DFT results

When a 2D form of CoPd5I2 is calculated with PBEsol, the work function φ is 4.32 eV.
When HfZrS2Se2 [Pm] (+2.4% uniaxial strain along [010]) is calculated with r2SCAN+rVV10, the lowest optical phonon frequency at Γ (imaginary shown as negative) is 64.87 1/cm.
We ran PBEsol on Ba2YInSe5 [Cmc21] and found that its atomic volume is 29.0 A^3/atom. In the lab, Ba2YInSe5 (Cmc21) shows a volume of 29.37 Å³/atom (153 K, diffraction).
When Hg2Mn2N [Cmmm] is calculated with AM05 (remark: doubtful: it includes the strain energy of another functional's geometry), the formation enthalpy is 0.54 eV atom⁻¹.
When MgAg2 [Cmcm] is calculated with PBEsol, the longest Mg bond length in the first coordination shell is 3.086 angstrom.
When HfSnSi2O8 [I-4m2] (biaxially strained by -1.5% in the (001) plane) is calculated with LDA, the atomic volume is 10.3 A^3/atom.
We ran LDA on C40 TaSi2 [P6422] (biaxially strained by -0.75% in the (11-20) plane) and found that its density of states within about 0.2 eV of the Fermi energy is 0.332 states/eV per atom.
We ran PBE on CaSO4 [F-43m] (+2% [111] uniaxial strain, lateral dimensions fixed) and found that its calculated lowest direct bandgap is 4.893 eV.
We ran MACE-MPA-0 (machine-learned potential) on PtNi3Ge2Si2 [Pm] (+1% uniaxial deformation along [001]) and found that its atomic volume is 13.8 A^3/atom.
When GaAl2As3 [Imm2] (-1.2% uniaxial strain along [100]) is calculated with mBJ (remark: doubtful), the electron effective mass is 0.38 m_0.
We ran PBE on Hf2Co21B6 [Fm-3m] and found that its lattice constant a is 10.54 angstrom. As measured, Hf2Co21B6 (Fm-3m) has a = 10.574 Å (Cr23C6 type (tau)).
When Ga4P3Sb [Amm2] is calculated with LDA, the bulk elastic modulus is 76 GPa.
When Ru2PtAgAl [I4mm] (+1.5% uniaxial deformation along [110]) is calculated with PBEsol, the atomic volume is 14.4 A^3/atom.
We ran PBEsol on PbCdSn2S4 [C2/m] ((100)-plane biaxial strain: -2.25%, cell clamped out of plane) and found that its nearest-neighbor distance averaged over all atoms is 2.744 angstrom, its minimum first-shell distance around Cd is 2.712 angstrom and its longest Cd bond length in the first coordination shell is 2.730 angstrom.
We ran PBEsol on B6Sb [R-3m] and found that its calculated energy gap is 1.99 eV.
When RbZnCO3F [P-6m2] is calculated with SevenNet-l3i5 (machine-learned potential), the atomic volume is 14.0 A^3/atom.